First-principles data

Task: estimate the HSE06 result for Re_{Fe} in Be₄FeSi (space group F4̄3m) (12.5% Re doping).
Answer: calculated widest gap in the density of states around EF 1.096 eV and calculated occupied-unoccupied gap 0.000 eV

Task: estimate the HSE06 result for Ta_{Ni} in 2H-barium nickelate (site fraction 1/6).
Answer: calculated widest gap in the density of states around EF 1.288 eV, calculated occupied-unoccupied gap 1.075 eV, total spin magnetic moment of the cell 1 Bohr magnetons and maximum site-projected spin moment 0.437 Bohr magnetons

Q: What does r2SCAN+SOC give for F_{N} in B1 yttrium mononitride (3.7% F doping)?
A: The calculated widest gap in the density of states around EF is 0.622 eV and the calculated occupied-unoccupied gap is 0.000 eV.
Experiment gives undoped YN (Fm-3m) a band gap of 1.5 eV.

Q: What does HSE06 give for chalcopyrite silver aluminium selenide (space group I4̄2d)?
A: The calculated widest gap in the density of states around EF is 2.316 eV and the calculated occupied-unoccupied gap is 2.316 eV.
Measurements on AgAlSe2 (I-42d) find a band gap of 2.5 eV.